HSE06 hybrid DFT run on Lu6Ge4O17 (P2/c) finished: calculated least direct gap = 5.38 eV
HSE06 hybrid DFT run on Cs2Te2 (Pbam) finished: calculated least direct gap = 1.90 eV
HSE06 hybrid DFT run on ullmannite-type IrSbSe (P213) finished: calculated least direct gap = 2.08 eV, density = 11.00 g/cm³, energy above competing phases = -132 meV/atom [observed: density 11.04 g/cm³ (pyrite type, 298 K, ordered, X-ray density)]
HSE06 hybrid DFT run on cesium peroxide (Immm) finished: calculated least direct gap = 3.20 eV
HSE06 hybrid DFT run on SrCa4(PO4)3F (P63) finished: calculated least direct gap = 7.51 eV
HSE06 hybrid DFT run on AgCuZnGeTe4 (I-4) finished: calculated least direct gap = 0.37 eV
HSE06 hybrid DFT run on SnS2 (Fd-3m) finished: calculated least direct gap = 2.27 eV, density = 4.29 g/cm³, energy above competing phases = 10 meV/atom [observed: SnS2 (CdI2 type (C6), P-3m1): smallest direct gap 2.88 eV (direct transition, optical absorption); SnS2 (P-3m1): density 4.49 g/cm³]
HSE06 hybrid DFT run on Ag3PSe4 (Pmn21) finished: calculated least direct gap = 1.54 eV
HSE06 hybrid DFT run on strontium zirconium selenide (Pnma) finished: calculated least direct gap = 0.83 eV, calculated band gap with spin-orbit coupling = 0.78 eV
HSE06 hybrid DFT run on ordered GeTe0.5S0.5 (P21/m) finished: calculated least direct gap = 1.11 eV
HSE06 hybrid DFT run on VRe2O9 (P4/ncc) finished: calculated least direct gap = 3.64 eV
HSE06 hybrid DFT run on Ag3SbO4 (C2221) finished: calculated least direct gap = 1.30 eV
HSE06 hybrid DFT run on Na4Li5(BO3)3 (C2/c) finished: calculated least direct gap = 5.83 eV
HSE06 hybrid DFT run on BaSr2O3 (Fddd) finished: calculated least direct gap = 4.22 eV
B3LYP run on Ba3MoN4 (Pbca) finished: calculated least direct gap = 3.17 eV, density = 5.17 g/cm³, energy above competing phases = -73 meV/atom
HSE06 hybrid DFT run on Rb4H4Te2O10·10H2O (P-1) finished: calculated least direct gap = 5.30 eV
HSE06 hybrid DFT run on CuAlMo2O8 (C2/c) finished: calculated least direct gap = 1.54 eV, calculated band gap with spin-orbit coupling = 1.31 eV
r²SCAN+rVV10 run on hexagonal antiperovskite Ba3SbN (P63/mmc) finished: calculated least direct gap = 1.05 eV
HSE06 hybrid DFT run on ordered Mg0.5Zn0.5O (Pna21) finished: calculated least direct gap = 3.87 eV, density = 4.26 g/cm³, energy above competing phases = 40 meV/atom [observed: Mg0.5Zn0.5O (alloy, P63mc): band gap 4.5 eV (film)]
HSE06 hybrid DFT run on Ba3Fe2O6 (P21/c) finished: calculated least direct gap = 4.47 eV, density = 4.95 g/cm³, energy above competing phases = 8 meV/atom
HSE06 hybrid DFT run on MgZn3O4 (Cm) finished: calculated least direct gap = 3.08 eV [observed: MgZn3O4 (alloy, P63mc): band gap 3.83 eV (film, optical absorption)]
HSE06 hybrid DFT run on zinc hexafluorostannate (R-3) finished: calculated least direct gap = 6.40 eV
HSE06 hybrid DFT run on Li6Sn2O7 (P-1) finished: calculated least direct gap = 4.64 eV, calculated band gap with spin-orbit coupling = 4.64 eV
HSE06 hybrid DFT run on Cu2GeO3 (Cc) finished: calculated least direct gap = 1.70 eV
HSE06 hybrid DFT run on Na2CN2 (C2/m) finished: calculated least direct gap = 4.76 eV
HSE06 hybrid DFT run on α-Al4SiC4 finished: calculated least direct gap = 2.66 eV [observed: smallest direct gap 3.2 eV (hexagonal wurtzite-type Al4SiC4, phase modulated spectroscopic ellipsometry)]
HSE06 hybrid DFT run on wolframite-type zinc tungstate finished: calculated least direct gap = 4.44 eV
HSE06 hybrid DFT run on CsCuO (I4/mmm) finished: calculated least direct gap = 2.46 eV
HSE06 hybrid DFT run on Rb2Mg(H2P2O7)2·2H2O (P-1) finished: calculated least direct gap = 7.43 eV
HSE06 hybrid DFT run on LaZnPO (P4/nmm) finished: calculated least direct gap = 1.48 eV, density = 5.73 g/cm³, energy above competing phases = -102 meV/atom [observed: band gap 1.5 eV (approximate)]
HSE06 hybrid DFT run on cubic sodium sulphide finished: calculated least direct gap = 3.57 eV
HSE06 hybrid DFT run on Cs2TiS3 (Cmcm) finished: calculated least direct gap = 2.28 eV, calculated band gap with spin-orbit coupling = 2.28 eV